1. gadolinium dodecaboride (Fm-3m, No. 225), -1% uniaxial strain along [110]: PBEsol D(E) averaged from about 0.4 eV below to about 0.4 eV above E<sub>F</sub> 0.087 states/eV per atom, DOS spin polarization near E<sub>F</sub> -17.79 %, largest local magnetic moment (spin contribution) 6.714 μB, strain energy E<sub>s</sub> 1.265 meV per atom, uniaxial tensile stress (negative in compression) -4.946 GPa
2. Bi<sub>2</sub>Se<sub>2</sub>Te, free-standing 2D crystal: PBEsol+D3(BJ) electron affinity χ 4.64 eV
3. IrCoAl2 (P21): MACE-MPA-0 (machine-learned potential) formation energy from the elements -0.63 eV per atom
4. SiC (Amm2), +2% biaxial strain in the (001) plane: PBEsol lowest zone-center optical phonon frequency (negative if imaginary) 182.1 cm⁻¹
5. Ni3B (Pnma), at 3 GPa: SCAN D(E) averaged from about 0.4 eV below to about 0.4 eV above E<sub>F</sub> 0.830 states/eV per atom
6. MoHfSe₃Te (P3m1, no. 156): r²SCAN+rVV10 mean atomic volume 23.9 A^3/atom
7. Mg<sub>4</sub>SeTe<sub>3</sub> (P3m1, No. 156), +0.5% biaxial strain in the (0001) plane: HSE06@PBE calculated lowest direct bandgap 2.711 eV
8. MoSeTe (P-6m2, No. 187), +1.5% uniaxial strain along [1-100]: PBE+D3(BJ) strain energy E<sub>s</sub> 2.105 meV per atom, uniaxial tensile stress (negative in compression) 2.176 GPa
9. YSc<sub>2</sub>In<sub>3</sub>N<sub>6</sub> (C2/m, No. 12), +0.8% uniaxial strain along [010]: PBEsol maximum distance from Y to its first-shell neighbors 2.402 Å, mean lateral strain ε<sub>lat</sub> -0.207 %
10. MnPtSb (P42/mmc): PBEsol (remark: doubtful) D(E) averaged from about 0.4 eV below to about 0.4 eV above E<sub>F</sub> 0.496 states/eV per atom
11. TaNi3 (Pmmn), -3.6% uniaxial strain along [010]: PBE lattice parameter a 4.280 Å, unit-cell edge length b 4.931 Å, c 4.610 Å, mass density 12.19 g cm⁻³, average nearest-neighbor distance 2.467 Å, smallest first-neighbour distance of nickel 2.465 Å [experimental value: TaNi3 (Pmmn): a = 4.24, b = 5.1, c = 4.52 Å (diffraction, on the paper's own axes)]
12. GaAlO3 (Cm), +1.5% biaxial strain in the (001) plane: MACE-MPA-0 (machine-learned potential) mean atomic volume 10.5 A^3/atom